Formula, Space group, Theory, Remark, Top optical phonon [cm⁻¹], measured
rhombohedral barium orthovanadate, R-3m, DFT-r2SCAN, without LO-TO splitting, 872, -
orthorhombic carbon monoxide, Pnma, rVV10, without LO-TO splitting, 2107, CO (P213): highest zone-centre phonon = 2139 cm⁻¹ (Raman scattering)
rock-salt InN, Fm-3m, MACE-MPA-0 (machine-learned potential), without LO-TO splitting, 212, "InN (F-43m): highest zone-centre phonon = 457 cm⁻¹ (film, Raman scattering)"
monoclinic MgSrO4, C2, DFT-PBEsol, without LO-TO splitting, 866, -